PBEsol+DMFT at 600 K with a fixed double counting, paramagnetic gives FeNiP (P-62m) (double counting: fixed, kelvin: 600) a paramagnet's gap by DMFT of 0.0 eV, a mass enhancement by DMFT of 2.9, an electronic heat capacity coefficient γ by DMFT, per formula unit of 36.1 mJ/(mol K²), a paramagnet's largest lasting local moment along one axis by DMFT of 1.2 μB and a largest instantaneous local moment along one axis by DMFT of 2.07 μB.

HSE06 gives alpha-lithium hexahydroaluminate a calculated band gap of 4.7 eV.

r²SCAN predicts that CsNiTe (Pnma) has a formation energy of -0.6 eV per atom.

r²SCAN gives DyBi2 (Cmce) a density of Dy d states at the Fermi level of 0.22 per eV per Dy atom.

r²SCAN predicts that lutetium hafnium boride (LuHfB8) (Cmmm) has a formation energy of -0.5 eV per atom.

r²SCAN predicts that U2AsN2 (P-3m1) has an energy given off in reacting with ice of 1.15 eV per molecule.

r²SCAN predicts that cesium sodium chromium fluoride (Cs2NaCrF6) (R-3m) has a largest atomic moment of 2.41 μB, a magnetisation of 0.21 T and a lead of parallel spins over the best other order of 0.0 meV per magnetic atom.

HSE06 gives LiSiON (Iba2) a calculated least direct gap of 6.33 eV.

HSE06 predicts that copper(I) tetrathiophosphate (Cu3PS4) (I-42m) has a magnetic moment of 0.0 μB per atom.

r²SCAN predicts that lithium orthothiostannate (Li4SnS4) (I-42m) has a bulk modulus of 31 GPa.

r²SCAN predicts that Ti2MnFeCo4 intermetallic (R3m) has a magnetic moment of 1.3 μB per atom.

r²SCAN predicts that AlSiP3 (Pnma) has a volume of 18 Å³ per atom. When it is measured, the volume is 17.61 Å³/atom (diffraction).